{"formula": "Ni12Pt3Fe", "sg": "P4/mmm", "xc": "MACE-MPA-0 (machine-learned potential)", "remark": "without LO-TO splitting", "highest phonon wavenumber at q = 0 (without LO–TO splitting) [cm^-1]": 251}
{"formula": "YAsO4", "sg": "I41/amd", "xc": "DFT-r2SCAN", "remark": "without LO-TO splitting", "highest phonon wavenumber at q = 0 (without LO–TO splitting) [cm^-1]": 679, "observed": "highest zone-centre phonon = 888 cm⁻¹ (powder, Raman)"}
{"formula": "CdNaTlS2", "sg": "P2/c", "xc": "DFT-PBEsol", "remark": "without LO-TO splitting", "highest phonon wavenumber at q = 0 (without LO–TO splitting) [cm^-1]": 304}
{"formula": "SnCdAu2S4", "sg": "Pmn21", "xc": "PET-OMat-S (machine-learned potential)", "remark": "without LO-TO splitting", "highest phonon wavenumber at q = 0 (without LO–TO splitting) [cm^-1]": 335}
{"formula": "Zr2NiGeSi", "sg": "C2/m", "xc": "SevenNet-l3i5 (machine-learned potential)", "remark": "without LO-TO splitting", "highest phonon wavenumber at q = 0 (without LO–TO splitting) [cm^-1]": 387}
{"formula": "VTiGe", "sg": "P-62m", "xc": "PET-OMat-S (machine-learned potential)", "remark": "without LO-TO splitting", "highest phonon wavenumber at q = 0 (without LO–TO splitting) [cm^-1]": 326}
{"formula": "Cu8Ag", "sg": "C2/m", "xc": "EAM (force field)", "remark": "without LO-TO splitting", "highest phonon wavenumber at q = 0 (without LO–TO splitting) [cm^-1]": 235}
{"formula": "Ga2In2Sb3As", "sg": "R3m", "xc": "PET-OMAD-S (machine-learned potential)", "remark": "without LO-TO splitting", "highest phonon wavenumber at q = 0 (without LO–TO splitting) [cm^-1]": 214}
{"formula": "Ag14CoAl", "sg": "Cmmm", "xc": "PET-OMat-S (machine-learned potential)", "remark": "without LO-TO splitting", "highest phonon wavenumber at q = 0 (without LO–TO splitting) [cm^-1]": 194}
{"formula": "MoB4", "sg": "Immm", "xc": "PET-OMat-S (machine-learned potential)", "remark": "without LO-TO splitting", "highest phonon wavenumber at q = 0 (without LO–TO splitting) [cm^-1]": 824}
{"formula": "PdTa", "sg": "P4/mmm", "xc": "SevenNet-l3i5 (machine-learned potential)", "remark": "without LO-TO splitting", "highest phonon wavenumber at q = 0 (without LO–TO splitting) [cm^-1]": 197}
{"formula": "VInMg2O6", "sg": "R3", "xc": "DFT-PBEsol", "remark": "without LO-TO splitting", "highest phonon wavenumber at q = 0 (without LO–TO splitting) [cm^-1]": 731}
{"formula": "CsGeBiCl6", "sg": "P312", "xc": "DFT-HSE06", "remark": "without LO-TO splitting", "highest phonon wavenumber at q = 0 (without LO–TO splitting) [cm^-1]": 246}
{"formula": "rorisite (CaFCl)", "sg": "P4/nmm", "case": "-1.2% biaxial strain in the (001) plane", "xc": "DFT-PBEsol", "remark": "without LO-TO splitting", "highest phonon wavenumber at q = 0 (without LO–TO splitting) [cm^-1]": 346}
{"formula": "Ir8W", "sg": "I4/mmm", "xc": "DFT-PBEsol", "remark": "without LO-TO splitting", "highest phonon wavenumber at q = 0 (without LO–TO splitting) [cm^-1]": 203}
{"formula": "AuMgSb", "sg": "F-43m", "case": "biaxial ε∥ = -2%, (001) plane", "xc": "PET-OMAD-S (machine-learned potential)", "remark": "without LO-TO splitting", "highest phonon wavenumber at q = 0 (without LO–TO splitting) [cm^-1]": 209}
{"formula": "Mg2PbHgTe4", "sg": "C2/m", "xc": "PET-OMat-S (machine-learned potential)", "remark": "without LO-TO splitting", "highest phonon wavenumber at q = 0 (without LO–TO splitting) [cm^-1]": 182}
{"formula": "NbV2C", "sg": "Cmcm", "xc": "PET-OMat-S (machine-learned potential)", "remark": "without LO-TO splitting", "highest phonon wavenumber at q = 0 (without LO–TO splitting) [cm^-1]": 533}
{"formula": "PtAg15", "sg": "P-6m2", "xc": "PET-OMAD-S (machine-learned potential)", "remark": "without LO-TO splitting", "highest phonon wavenumber at q = 0 (without LO–TO splitting) [cm^-1]": 176}
{"formula": "Pb2NaRbSb2", "sg": "P3m1", "xc": "DFT-PBEsol", "remark": "without LO-TO splitting", "highest phonon wavenumber at q = 0 (without LO–TO splitting) [cm^-1]": 147}
{"formula": "C18F12", "sg": "C2/c", "xc": "rVV10", "remark": "without LO-TO splitting", "highest phonon wavenumber at q = 0 (without LO–TO splitting) [cm^-1]": 1611}
{"formula": "NaRbGeF6", "sg": "P312", "xc": "PET-MAD-S 1.6 (machine-learned potential)", "remark": "without LO-TO splitting", "highest phonon wavenumber at q = 0 (without LO–TO splitting) [cm^-1]": 593}
{"formula": "CuW6Ta", "sg": "P4/mmm", "xc": "SevenNet-0 (machine-learned potential)", "remark": "without LO-TO splitting", "highest phonon wavenumber at q = 0 (without LO–TO splitting) [cm^-1]": 184}
{"formula": "Gd3Se2F4", "sg": "I4/mmm", "xc": "SevenNet-0 (machine-learned potential)", "remark": "without LO-TO splitting", "highest phonon wavenumber at q = 0 (without LO–TO splitting) [cm^-1]": 306}